C3H19NNa2O12P2 (P-1): calculated and measured properties

### Volume
| source | value | notes |
|---|---|---|
| r2SCAN+rVV10 | 8.17 Å³/atom | calculated |
| experiment | 8.58 Å³/atom | 293 K, diffraction |